PBE predicts that tetragonal BaMnAsBi [I4/mmm] has a length of lattice vector a of 4.443 Å, a c lattice constant of 23.61 Å, a ρ of 6.785 g cm⁻³ and an average distance from each atom to its closest neighbor of 2.967 Å.
SevenNet-l3i5 (machine-learned potential) gives triclinic ordered MgSn0.25Ge0.25Si0.5O3 [P1] ((100) in-plane biaxial strain of +1%) an elastic strain energy of 1.041 meV atom⁻¹ and an average in-plane normal stress (+ tensile, − compressive) of 1.337 GPa.
HSE06@PBE predicts that rhombohedral ordered GaP0.875As0.125 [R3] ((0001) in-plane biaxial strain of -1%) has a computed E_g (direct) of 0.721 eV.
PBEsol predicts that hexagonal ZrC [P63mc] ((0001) in-plane biaxial strain of -1%) has a mean atomic volume of 15.9 A^3/atom. Experiment gives unstrained ZrC (Fm-3m) a volume of 12.98 Å³/atom (298 K, diffraction).
PBE gives monoclinic Ca2Mg4AsBi3 [Cm] (under uniaxial strain of -1.2% in the [001] direction) a length of lattice vector a of 17.20 Å, a b-axis lattice constant of 4.704 Å, a c lattice constant of 8.019 Å, a ρ of 5.085 g cm⁻³, an average distance from each atom to its closest neighbor of 2.891 Å and a d_min(As–first shell) of 2.700 Å.
r²SCAN predicts that cubic LiPdSn2 [Fm-3m] has a mean atomic volume of 19.1 A^3/atom.
WC gives ScInN2 [P4/mmm] (-1.5% uniaxial strain along [001]) (remark: doubtful) a hole effective mass m_h* harmonically averaged over directions of 0.577 m_0.
r²SCAN gives NaCl-type CuBr a mean atomic volume of 19.3 A^3/atom. In experiments on CuBr (F-43m), the volume is 23.09 Å³/atom (diffraction).